Simulation summary

| compound | space group | system | method | remark | result | measured |
|---|---|---|---|---|---|---|
| 3R-WS2 | R3m | sheet, 4 layers | LDA | doubtful | ionization energy 4.8 eV | WS2 (R3m): ionisation energy = 5.74 eV (film, 1 layer) |
| rutile-type tungsten(IV) oxide (100) | - | film thickness 5.0 Å | revPBE | doubtful: it includes the strain energy of another functional's geometry | E_surf 1.6 J m⁻² | - |